DFT results

ErBiW2O9 [Pnma] by DFT-HSE06 => mean atomic volume 13.6 Å^3/atom; vs observed: volume 13.79 Å³/atom (293 K, diffraction)
scandium chloride [R-3] by SCAN => mean atomic volume 26.6 Å^3/atom; vs observed: volume 26.11 Å³/atom (293 K, diffraction)
LaTi2Al20 [Fd-3m] by optB88-vdW => mean atomic volume 17.5 Å^3/atom; vs observed: volume 17.52 Å³/atom (298 K, diffraction)
senarmontite (antimony trioxide) by rev-vdW-DF2 => mean atomic volume 17.5 Å^3/atom; vs observed: volume 17.34 Å³/atom (diffraction)
α-bismuth triborate by rev-vdW-DF2 => mean atomic volume 11.3 Å^3/atom; vs observed: volume 11.13 Å³/atom (diffraction)
Heusler Rh2CuSn by r²SCAN+D4 => mean atomic volume 14.4 Å^3/atom; vs observed: volume 14.51 Å³/atom (diffraction)
CsCl-type IrAl by r²SCAN+D3 => mean atomic volume 13.2 Å^3/atom
LiMgVO4 [Cmcm] by DFT-PBEsol => mean atomic volume 10.7 Å^3/atom; vs observed: volume 10.80 Å³/atom (293 K, diffraction)
Heusler alloy Ru2TiGe by DFT-PBE => mean atomic volume 14.1 Å^3/atom
CsCdAuS2 [Cmme] by DFT-PBE => mean atomic volume 30.2 Å^3/atom; vs observed: volume 27.93 Å³/atom (diffraction)
gadolinium hexaboride [Pm-3m] by PBE0 => mean atomic volume 9.8 Å^3/atom; vs observed: volume 9.93 Å³/atom (diffraction)
Pd2HfIn [Fm-3m] by BLYP => mean atomic volume 18.9 Å^3/atom